First-principles data

| crystal | symmetry | system | method | remark | result | measured |
|---|---|---|---|---|---|---|
| Sn2CGe | P63mc, #186 | (10-10) plane strained biaxially by -3.6% | DFT (r2SCAN) | - | unit-cell parameter c 12.74 Å; ρ_calc 6.357 g/cc; average nearest-neighbor distance ⟨d_NN⟩ 2.288 Å; d_min(Ge–first shell) 2.499 Å; maximum distance from Ge to its first-shell neighbors 2.555 Å; perpendicular strain ε_⊥ along the (10-10) normal 2.786 % | - |
| In6AlSb7 | I-4m2, #119 | - | PET-MAD-S 1.6 (machine-learned potential) | - | Voigt–Reuss–Hill shear modulus 22.25 GPa; Young's modulus (Voigt–Reuss–Hill average) 57.24 GPa; elastic tensor component C11 79.06 GPa; elastic tensor component C12 19.76 GPa; elastic tensor component C13 35.28 GPa; elastic tensor component C33 63.18 GPa | - |
| Re2FeSn3 | Cmmm | on the lattice of Mn2FeSn3 | DFT (PBEsol) | without LO-TO splitting | highest Γ-point phonon frequency 286 cm^-1 | - |
| AlInGa2S4Se2 | P1, #1 | +0.8% uniaxial strain parallel to [010] | MACE-MPA-0 (machine-learned potential) | - | lowest zone-center optical phonon frequency (negative if imaginary) 31.75 cm^-1 | - |
| TiTaAl2 | P2/m, #10 | - | hybrid DFT (HSE06) | - | lowest zone-center optical phonon frequency (negative if imaginary) 108.5 cm^-1 | - |
| Zr2SiAsTe2 | P-4m2 | - | rVV10 | - | lowest zone-center optical phonon frequency (negative if imaginary) 63.31 cm^-1 | - |
| Al3BN2P2 | P-4m2 | +2.4% biaxial strain in the (001) plane, other dimensions held | DFT (LDA) | without LO-TO splitting | highest Γ-point phonon frequency 698 cm^-1 | - |
| Sc4As3S | Cmmm, #65 | - | DFT (r2SCAN) | - | unit-cell parameter a 7.659 Å; unit cell dimension b 10.82 Å; unit-cell parameter c 3.828 Å; ρ_calc 4.571 g/cc; average nearest-neighbor distance ⟨d_NN⟩ 2.704 Å; d_min(Sc–first shell) 2.703 Å | - |
| Li2TlInI4 | P2/m | - | DFT (PBEsol) | - | ε_s 21 | - |
| MnCo2Sn | Fm-3m, #225 | - | PBEsol+SOC | - | net magnetic moment μ 1.3 μB per atom | saturation moment per atom = 1.27 μB |
| MoRuIrO6 | P3m1, #156 | (0001) plane strained biaxially by -0.5% | mBEEF | - | density of states N(E) averaged over approximately E_F ± 0.2 eV 0.258 states/eV per atom; spin polarization P close to the Fermi level 7.70 %; highest spin moment of any atom 1.790 μ_B; E(ε) − E(0) 1.007 meV atom⁻¹; mean in-plane normal stress in the tension-positive convention -2.716 GPa | - |
| HfMo2Si2C5 | P3m1, #156 | - | hybrid DFT (HSE06) | - | ΔH_f 0.2 eV atom⁻¹ | - |
| Mg2WO5 | Cmcm | - | r2SCAN+D3(BJ)-ATM | - | CBM effective mass 1.33 m_e | - |
| PdPt2Bi2 | R-3m, #166 | (0001) plane strained biaxially by +1% | SevenNet-0 (machine-learned potential) | without LO-TO splitting | highest Γ-point phonon frequency 135 cm^-1 | - |
| Er2BiTe | R-3m, #166 | P = 1.5 GPa | hybrid DFT (HSE06) | - | net magnetic moment μ 1.5 μB per atom | - |
| CaSnO3 (calcium tin oxide) | R3c, #161 | - | SevenNet-0+D3(BJ) (machine-learned potential) | - | lowest zone-center optical phonon frequency (negative if imaginary) 159.5 cm^-1 | - |
| SrZrPt2 | P4/mmm, #123 | - | DFT (PBEsol) | - | lowest zone-center optical phonon frequency (negative if imaginary) 73.56 cm^-1; ρ_ph(300 K) in the ab plane 14.69 uOhm cm; 300 K lattice-scattering resistivity along c 24.93 uOhm cm; electron-phonon coupling constant λ 0.293; electronic mean free path ℓ at 300 K 8.852 nm | - |
| CaMnC2O6 | R-3 | - | DFT (PBEsol) | - | ΔH_f -1.9 eV atom⁻¹ | - |
| CaP4 | P21/c, #14 | - | PET-OMAD-S (machine-learned potential) | - | ΔH_f -0.5 eV atom⁻¹ | - |
| RuLiZn2 | P4/mmm, #123 | - | DFT (PBEsol) | - | B_0 129 GPa | - |
| ordered AlAs0.25P0.75 | Pmm2, #25 | - | MACE-MPA-0 (machine-learned potential) | without LO-TO splitting | highest Γ-point phonon frequency 420 cm^-1 | - |
| Mg4ZnS3Se2 | R3m, #160 | - | DFT (r2SCAN) | - | unit-cell parameter a 4.044 Å; unit-cell parameter c 49.58 Å; ρ_calc 2.957 g/cc; average nearest-neighbor distance ⟨d_NN⟩ 2.442 Å; d_min(S–first shell) 2.335 Å; maximum distance from S to its first-shell neighbors 2.465 Å | - |
| AgCuBi2S2Te2 | C2, #5 | - | r2SCAN+D4 | - | ΔH_f -0.2 eV atom⁻¹ | - |
| Li2SnGeTe4 | Fmm2, #42 | - | optB88-vdW | - | mean atomic volume 32 Å³/atom | - |
| hexagonal lanthanum(III) oxide | P-3m1, #164 | - | hybrid DFT (HSE06) | - | mean atomic volume 16 Å³/atom | La2O3 (Ia-3): volume = 18.62 Å³/atom (diffraction) |
| GaBP2 | P-4m2, #115 | (110) plane strained biaxially by +2.4% | WC | - | mean atomic volume 16 Å³/atom | - |
| CdZn2SSe2 | Cm, #8 | - | DFT (PBEsol) | without LO-TO splitting | highest Γ-point phonon frequency 300 cm^-1 | - |
| SnSi3GeO9 | C2, #5 | - | DFT (PBEsol) | - | ΔH_f -2.3 eV atom⁻¹ | - |
| BaPb2F6 | Immm | - | r2SCAN+rVV10 | - | mean atomic volume 18 Å³/atom | - |
| Ti2Ta2Mn | Fmmm, #69 | - | HSE12s | - | density of states N(E) averaged over approximately E_F ± 0.4 eV 0.662 states/eV per atom | - |
| Cs2SeI4 | I4/mmm, #139 | (001) plane strained biaxially by +1.2% | DFT (PBEsol) | - | ε_s 7 | - |
| ordered HgS0.25Te0.75 | P3m1, #156 | - | DFT (LDA) | - | mean atomic volume 31 Å³/atom | - |